First-principles data

r²SCANh predicts that the (010) TaVO5 surface in P21/m (3.7 Å thin film) has an ionization potential of 7.76 eV.

PBEsol gives the (110) ordered Mg0.8Zn0.2O surface in I4/mmm (8.5 Å thin film) an ionization potential of 4.85 eV.

PBE+D4 gives a slab model of the (010) surface of CdAs (≈8-Å-thick layer) an ionization potential of 4.37 eV.

HSE06 predicts that the (100) YScN2 surface in P4/nmm (8.4 Å thin film) has an ionization potential of 3.23 eV.

r²SCAN gives the (001) surface of Ga2Al2GeO8 in C2/m (15.2 Å film) an ionization potential of 6.99 eV.

rev-vdW-DF2 predicts that a free-standing 2D crystal of 3R-molybdenum disulfide (2 ML) (remark: doubtful) has an ionization potential of 5.48 eV. Measurements on MoS2 (2H monolayer, P63/mmc) find an ionisation energy of 6.02 eV (monolayer, UPS).

r²SCAN gives a sheet of Ge2SSe an ionization potential of 4.41 eV.

WC gives the (110) chalcopyrite copper aluminum ditelluride surface (8.5 Å thin film) an ionization potential of 4.68 eV.

PBE gives the (010) SnGeSi4 surface in Imm2 (slab thickness 8.1 Å, H-passivated) an ionization potential of 4.51 eV.

rev-vdW-DF2 gives the (11-20) AuInSeTe surface in R3m (6.8 Å thin film) an ionization potential of 5.00 eV.

PBEsol gives the (100) PbSnSe2 surface in P4/nmm (8.7 Å thin film) an ionization potential of 4.51 eV.

r²SCAN predicts that the (010) surface of Sn2Ge2C in Cm (5.9 Å film) has an ionization potential of 4.51 eV.

PBEsol predicts that the (110) surface of zinc-blende BP in F-43m (9.6 Å film) has an ionization potential of 5.57 eV.

PBE+D3 predicts that the (11-20) ordered Hg0.5Zn0.5Te surface in P3m1 (4.4 Å thin film) has an ionization potential of 5.40 eV.

PBE+D3(BJ) gives a sheet of 1T-HfS2 in P-3m1 (3 layers) an ionization potential of 6.30 eV.

PBE predicts that the (100) CsO3Cl surface in Pmn21 (6.6 Å thin film) has an ionization potential of 6.32 eV.

PBEsol gives the (100) tetragonal zirconia surface (3.6 Å thin film) an ionization potential of 6.16 eV.

HSE06@PBE gives the (001) surface of MgTa2O6 in P42/mnm (4.6 Å film) an ionization potential of 8.83 eV.

r²SCAN+D3(BJ) predicts that a sheet of Janus SnSSe in P3m1 (3 layers) (remark: doubtful) has an ionization potential of 5.96 eV.

PBE0@PBE gives the (001) surface of β-TaNO in P21/c (10.3 Å film) an ionization potential of 8.04 eV.

rev-vdW-DF2 gives the (010) ordered In0.6Ga0.2Al0.2P surface in Imm2 (8.1 Å thin film) an ionization potential of 5.47 eV.

PBE gives the (100) surface of Al2GaPAs2 in Imm2 (7.9 Å film) an ionization potential of 5.32 eV.

PBE predicts that a slab model of the (11-20) surface of ordered InP0.5Sb0.5 (film thickness ~9 Å, {110}-oriented with respect to the parent cubic axes, As in place of the outermost Sb) has an ionization potential of 4.99 eV.

PBE gives a sheet of InGaTe2 (remark: doubtful) an ionization potential of 5.13 eV.

HSE06 gives the (001) B1 lead telluride surface (16.4 Å thin film) an ionization potential of 4.97 eV. Experiment gives PbTe (Fm-3m) an ionisation energy of 5 eV (photoemission threshold).

HSE06@PBE predicts that the (100) HfSnO4 surface in Cmmm (13.7 Å thin film) has an ionization potential of 8.74 eV.

rev-vdW-DF2 predicts that a free-standing 2D crystal of ordered Sn0.5Ge0.5S in Pmc21 (layer count 1) (remark: doubtful) has an ionization potential of 4.75 eV.

PBE predicts that the (100) surface of Sc2AlN3 in C2/m (9.2 Å film) has an ionization potential of 4.06 eV.

rev-vdW-DF2 gives a sheet of GeSb2STe3 in R3m (1 layer) (remark: doubtful) an ionization potential of 4.70 eV.

HSE06 gives the (010) CsHClF surface in Ima2 (3.4 Å thin film) an ionization potential of 7.53 eV.

PBEsol predicts that the (110) sphalerite zinc selenide surface (8.0 Å thin film) has an ionization potential of 5.70 eV. When the (110) surface of ZnSe (F-43m) is measured, the ionisation energy is 6.82 eV ((110) face).

LDA gives the (11-20) surface of ScGaN2 in R-3m (7.7 Å film) an ionization potential of 4.21 eV.